First-principles data

SCAN gives cubic TaSn2LaO6 (space group Fm-3m) a volume of 16 Å³/atom. EAM (force field) gives tetragonal Ni9PtFe2 (space group P4/mmm) a volume of 11 Å³/atom. HSE06 hybrid DFT gives tetragonal AlAgS2 (space group P4_2/m) a volume of 30 Å³/atom. In the lab, AlAgS2 (P3m1) shows a volume of 18.14 Å³/atom (diffraction). rev-vdW-DF2 predicts that trigonal VZrS2Se2 (space group P-3m1) (+2% biaxial strain in the (0001) plane) has a volume of 22 Å³/atom.